Crystal & Space group & System & Theory & Remark & Result & experiment \\
\hline
Pb2CdSnS4 & Pmm2, No. 25 & V_S[0] center (site 2 of 4), 32-atom supercell & revPBE0 & - & theoretical maximum bandgap in the neighbourhood of the Fermi energy 0.892 eV; theoretical energy separation between the highest filled and lowest empty states 0.892 eV & - \\
Ag3PS4 (silver thiophosphate) & Pmn21, No. 31 & Bi_Ag center (site 1 of 2), site fraction 1/12 & HSE06 & - & theoretical maximum bandgap in the neighbourhood of the Fermi energy 1.998 eV; theoretical energy separation between the highest filled and lowest empty states 1.998 eV & undoped Ag3PS4 (Pmn21): band gap = 2.43 eV (powder, diffuse reflectance) \\
Mg3Cd5S6Se2 & Cm & neutral Li interstitial, 32-atom cell & HSE06 & - & theoretical maximum bandgap in the neighbourhood of the Fermi energy 2.282 eV; theoretical energy separation between the highest filled and lowest empty states 0.000 eV & - \\
LiRuBi2O6 & P21/c, No. 14 & V_Li[0] center, 40-atom supercell & HISS & not the ground state & theoretical maximum bandgap in the neighbourhood of the Fermi energy 1.246 eV; theoretical energy separation between the highest filled and lowest empty states 0.000 eV; cell spin magnetic moment 11 μ_B; highest spin magnetic moment among all atomic sites 1.860 μ_B & - \\
indium vanadate-I & - & Cu_In center (site 1 of 2), site fraction 1/4 & HSE06 & - & theoretical maximum bandgap in the neighbourhood of the Fermi energy 2.556 eV; theoretical energy separation between the highest filled and lowest empty states 1.753 eV; cell spin magnetic moment 2 μ_B; highest spin magnetic moment among all atomic sites 1.099 μ_B & - \\
post-perovskite sodium zinc fluoride & - & Zn_Na[0] center, 30-atom supercell & DD-RSH-CAM & - & theoretical maximum bandgap in the neighbourhood of the Fermi energy 6.851 eV; theoretical energy separation between the highest filled and lowest empty states 2.827 eV; cell spin magnetic moment 1 μ_B; highest spin magnetic moment among all atomic sites 0.425 μ_B & - \\
GeSi7 & P1, No. 1 & Sb_Si center (site 6 of 14), site fraction 1/28 & LDA & - & theoretical maximum bandgap in the neighbourhood of the Fermi energy 0.371 eV; theoretical energy separation between the highest filled and lowest empty states 0.000 eV & - \\
Pb6S2Se3Te & Pm & - & HSE06 & - & theoretical maximum bandgap in the neighbourhood of the Fermi energy 0.728 eV; theoretical energy separation between the highest filled and lowest empty states 0.728 eV & - \\
Li2O & Pnma & Ag substituting for Li (3-fold site), 1 in 32 & PBEsol & - & theoretical maximum bandgap in the neighbourhood of the Fermi energy 3.609 eV; theoretical energy separation between the highest filled and lowest empty states 3.609 eV & undoped Li2O (Fm-3m): band gap = 8.0 eV \\
AgCo2GaF8 & Cmmm, No. 65 & - & LAK & not the ground state; doubtful: the run may have ended in a false, metastable or unconverged electronic or spin state & theoretical maximum bandgap in the neighbourhood of the Fermi energy 1.206 eV; theoretical energy separation between the highest filled and lowest empty states 0.044 eV & - \\
Rb2Li2ZrTe4 & C2, No. 5 & V_Te[0] center, 36-atom supercell & r²SCAN & - & theoretical maximum bandgap in the neighbourhood of the Fermi energy 1.283 eV; theoretical energy separation between the highest filled and lowest empty states 0.827 eV & - \\
LaAlGeO5 & C2/c & neutral O vacancy (next to 1 Ge), 48-atom cell & CAM-B3LYP & - & theoretical maximum bandgap in the neighbourhood of the Fermi energy 7.825 eV; theoretical energy separation between the highest filled and lowest empty states 7.825 eV & - \\